First-principles data

BaH6KRh (space group F-43m)
functional: HSE06
calculated least direct gap: 4.32 eV
calculated band gap with spin-orbit coupling: 4.29 eV
calculated least direct gap with spin-orbit coupling: 4.32 eV

BaF4OTi (space group Pbcm)
functional: GW (G₀W₀@r2SCAN)
calculated least direct gap: 6.22 eV
quasiparticle weight at valence top: 0.75
quasiparticle weight at conduction bottom: 0.75
calculated band gap with spin-orbit coupling: 6.22 eV
calculated least direct gap with spin-orbit coupling: 6.22 eV

C7H7KO6S (space group P-1)
functional: HSE06
calculated least direct gap: 4.36 eV
calculated band gap with spin-orbit coupling: 4.36 eV

GeKO5Pu (space group C2/c)
functional: r²SCAN
calculated least direct gap: 0.92 eV
calculated band gap with spin-orbit coupling: 0.84 eV

CdI2 (space group R-3m)
functional: HSE06
calculated least direct gap: 3.42 eV
calculated band gap with spin-orbit coupling: 2.91 eV
calculated least direct gap with spin-orbit coupling: 3.16 eV
experimental value: CdI2 (P63mc): smallest direct gap 3.8 eV (at an unstated temperature, by optical reflectivity, on a single crystal); CdI2 (phase not stated): band gap 3.5 eV

Ba3CeCrS6 (space group R-3c)
functional: HSE06
calculated least direct gap: 2.37 eV

Sr2NiRhO6 (space group P21/c)
functional: HSE06
calculated least direct gap: 1.34 eV

KZn2(HPO4)(PO4) (space group P-1)
functional: HSE06
calculated least direct gap: 6.09 eV
calculated band gap with spin-orbit coupling: 6.02 eV

Ca2NiRhO6 (space group P21/c)
functional: r2SCAN+U
calculated least direct gap: 0.46 eV

BrF5Hg (space group C2/c)
functional: HSE06
calculated least direct gap: 3.92 eV
calculated band gap with spin-orbit coupling: 3.59 eV
calculated least direct gap with spin-orbit coupling: 3.89 eV

O7S3Si2Tb4 (space group I4_1/amd)
functional: HSE06
remark: 4f levels left out
calculated least direct gap: 3.61 eV

Se2SnSr (space group P2_1/c)
functional: HSE06
calculated least direct gap: 1.53 eV
calculated band gap with spin-orbit coupling: 1.43 eV
calculated least direct gap with spin-orbit coupling: 1.48 eV

Ho2O5Re (space group I4/m)
functional: HSE06
remark: 4f levels left out
calculated least direct gap: 1.98 eV
calculated band gap with spin-orbit coupling: 1.81 eV
calculated least direct gap with spin-orbit coupling: 1.86 eV

Rb2ScSe4U (space group P2/m)
functional: HSE06
calculated least direct gap: 0.67 eV

Cl5CoGd4 (space group C2/m)
functional: HSE06
calculated least direct gap: 0.59 eV

NaEuHgSb (space group F-43m)
functional: HSE06
calculated least direct gap: 0.81 eV

NiB4O7 (space group P6522)
functional: HSE06
calculated least direct gap: 5.10 eV

Ba2HO9V3 (space group P2_1/m)
functional: HSE06
calculated least direct gap: 3.17 eV

UZr2S6 (space group P-31m)
functional: HSE06
calculated least direct gap: 1.74 eV

F2H3K5 (space group C2/m)
functional: HSE06
calculated least direct gap: 5.21 eV
calculated band gap with spin-orbit coupling: 5.02 eV

Cl8Na3Pu (space group P2)
functional: HSE06
calculated least direct gap: 2.46 eV

C12H12NaO12Sm (space group C222_1)
functional: HSE06
remark: 4f levels left out
calculated least direct gap: 3.78 eV

Na3Cd2OsO6 (space group C2/m)
functional: r²SCAN
calculated least direct gap: 1.37 eV
calculated band gap with spin-orbit coupling: 1.20 eV

Ba4O12Ru3Ta (space group R-3m)
functional: HSE06
calculated least direct gap: 1.62 eV